{"formula": "ordered Cd0.75Zn0.25Te", "sg": "P-43m, cubic", "case": "Au_Zn, substituted fraction x = 1/4", "xc": "DFT-r2SCAN", "substitution energy [eV]": 1.63}
{"formula": "As1 Ni1 Se1(001) surface", "sg": "P213, cubic", "case": "11.8 Å slab", "xc": "DFT-r2SCAN", "work function [eV]": 4.99}
{"formula": "Hf1 Pt1 Si1(001) surface", "sg": "Pnma, orthorhombic", "case": "18.7 Å slab", "xc": "optB86b-vdW", "remark": "doubtful: it includes the strain energy of another functional's geometry", "surface energy [J/m²]": 2.65}
{"formula": "rock-salt KCl", "sg": "Fm-3m", "case": "neutral Cl vacancy, 32-atom cell", "xc": "B3LYP", "remark": "doubtful", "net spin moment of the cell [μB]": 1}
{"formula": "ordered WSe1.5Te0.5", "sg": "C2/m, monoclinic", "case": "nanosheet, 1 ML", "xc": "rev-vdW-DF2", "mean distance to the nearest neighbour [Å]": 2.574, "height between the outermost atoms [Å]": 3.582, "lattice constant a [Å]": 3.358, "lattice constant b [Å]": 5.803}
{"formula": "PdAgCu2", "sg": "P4/mmm", "case": "neutral Pd vacancy, 32-atom cell", "xc": "DFT-PBEsol", "density of states within about 0.4 eV of the Fermi level [states/eV per atom]": 0.311}
{"formula": "B2 RuAl", "sg": "Pm-3m", "xc": "DFT (LDA)", "density of states within about 0.4 eV of the Fermi level [states/eV per atom]": 0.733}
{"formula": "S3 Se1 Sn1 Ta1", "sg": "Pm, monoclinic", "case": "Sb_Sn, substituted fraction x = 1/4", "xc": "r2SCAN+D3(BJ)", "lattice constant a [Å]": 5.882, "lattice constant b [Å]": 3.606, "lattice constant c [Å]": 6.547, "mean distance from the doped site to its 6 nearest neighbours [Å]": 2.668, "change in volume per atom [%]": 0.476}
{"formula": "S6 Sn2 V1", "sg": "C2/m, monoclinic", "case": "nanosheet, 2-layer", "xc": "DFT (LDA)", "magnetic moment [μB per atom]": 0.10}
{"formula": "Cu1 Pd3 Sn4(10-10) surface", "sg": "P-3m1, trigonal", "case": "7.1 Å slab", "xc": "DFT-PBE", "surface energy [J/m²]": 0.84}
{"formula": "Ge1 S1 Se1", "sg": "P3m1, trigonal", "case": "nanosheet, 3-layer", "xc": "PBE+D3(BJ)", "cleavage energy [J/m²]": 0.39}
{"formula": "cubic AlAs", "xc": "revTPSS", "remark": "doubtful: it includes the strain energy of another functional's geometry", "formation energy [eV per atom]": -0.45, "lab value": "formation enthalpy -116.3 kJ/mol (zincblende, 300 K)"}
{"formula": "ordered Hf0.5Zr0.5N", "sg": "P4/mmm, tetragonal", "case": "V_Hf^{×}, +1% biaxial (001) strain, 32-atom supercell, elemental reference states", "xc": "DFT-PBE", "remark": "doubtful: it includes the strain energy of another functional's geometry", "formation energy [eV]": 2.25}
{"formula": "ordered Cd0.5Zn0.5Se(11-20) surface", "sg": "R3m, rhombohedral", "case": "4.1 Å slab", "xc": "DFT-PBEsol", "calculated smallest direct gap [eV]": 2.112, "lab value": "bulk Cd0.5Zn0.5Se (alloy, F-43m): band gap 2.1 eV (experimental value quoted from Adachi's 2009 compilation)"}
{"formula": "Pt2 Si3(0001) surface", "sg": "P63/mmc, hexagonal", "case": "12.0 Å slab", "xc": "PW91", "density of states within about 0.2 eV of the Fermi level [states/eV per atom]": 0.302}
{"formula": "ordered W0.5Mo0.5GeSi", "sg": "P4mm, tetragonal", "xc": "DFT-PBEsol", "density of states within about 0.4 eV of the Fermi level [states/eV per atom]": 0.202}
{"formula": "ordered Sn0.5Ge0.5S0.5Se0.5", "sg": "Pmc21, orthorhombic", "case": "nanosheet, 3-layer", "xc": "rev-vdW-DF2", "remark": "doubtful", "electron affinity [eV]": 4.40}
{"formula": "SnSb2Te4", "sg": "R-3m", "xc": "SCAN", "remark": "doubtful: the gap is so narrow that the bands may be crossed or inverted", "calculated smallest direct gap [eV]": 0.092}
{"formula": "quartz-type GeO2(0001) surface", "case": "9.4 Å slab", "xc": "DFT (LDA)", "ionization energy [eV]": 8.39}
{"formula": "TlSe-type TlS", "case": "Pb_Tl (10-fold site), substituted fraction x = 1/16", "xc": "DFT-r2SCAN", "lattice constant a [Å]": 7.770, "lattice constant c [Å]": 6.937, "mean distance from the doped site to its 10 nearest neighbours [Å]": 3.296, "change in volume per atom [%]": -2.178}
{"formula": "Co2 Fe2 Mn1", "sg": "Imm2, orthorhombic", "xc": "DFT-PBEsol", "remark": "doubtful", "lattice constant a [Å]": 2.430, "lattice constant b [Å]": 3.452, "lattice constant c [Å]": 12.20, "density [g/cm³]": 9.230, "mean distance to the nearest neighbour [Å]": 2.423, "shortest distance between two atoms [Å]": 2.414}
{"formula": "Al2 In1 N3(10-10) surface", "sg": "P-3m1, trigonal", "case": "7.9 Å slab", "xc": "DFT-PBE", "work function [eV]": 4.57}
{"formula": "C1 N2 Nb2 Ta1", "sg": "P3m1, trigonal", "case": "Bi_Nb (next to 6 N), doped with 25% bismuth", "xc": "DFT-r2SCAN", "density of states within about 0.4 eV of the Fermi level [states/eV per atom]": 0.465}
{"formula": "Al3Ga3P2As3Sb", "sg": "Cm", "xc": "SCAN", "hole mass (harmonic mean over directions) [m_e]": 0.232}
{"formula": "ordered In0.4Ga0.2Al0.4P", "sg": "Cm, monoclinic", "xc": "DFT-PBE", "lattice constant a [Å]": 13.30, "lattice constant b [Å]": 4.015, "lattice constant c [Å]": 9.842, "density [g/cm³]": 3.683, "mean distance to the nearest neighbour [Å]": 2.419, "β of the conventional cell [°]": 119.4}
{"formula": "Bi1 Sb1 Sn1 Te4", "case": "V_Te^{×} (next to 3 Sb and 3 Sn) in a sheet, 28-atom supercell, referenced to the pure elements", "xc": "PET-OMAD-S+D3(BJ) (machine-learned potential)", "formation energy [eV]": 1.77}
{"formula": "ordered TiTa0.5Nb0.5O4", "sg": "Immm, orthorhombic", "xc": "optB88-vdW", "volume [Å³ per atom]": 11.3}
{"formula": "α-NiS(10-10) surface", "sg": "P63/mmc, hexagonal", "case": "12.0 Å slab", "xc": "DFT (LDA)", "surface energy [J/m²]": 0.93}
{"formula": "θ-TaN", "sg": "P-6m2", "case": "(11-20) surface, 5.9 Å film", "xc": "DFT-PBE", "mean distance to the nearest neighbour [Å]": 2.119, "distance between the film's outermost nuclei [Å]": 4.210, "shortest distance between two atoms [Å]": 2.062}
{"formula": "N2 Nb1 Zr1(11-20) surface", "sg": "P-6m2, hexagonal", "case": "4.6 Å slab", "xc": "DFT-r2SCAN", "surface energy [J/m²]": 2.50}
{"formula": "Ba3LaAs2", "sg": "Immm", "case": "(100) surface, 7.0 Å film", "xc": "PET-OMAD-S (machine-learned potential)", "surface energy [J/m²]": 0.38}
{"formula": "orthorhombic PtSi", "sg": "Pnma", "case": "Sn substituting for Si, 25% Sn", "xc": "rev-vdW-DF2", "density of states within about 0.4 eV of the Fermi level [states/eV per atom]": 0.267}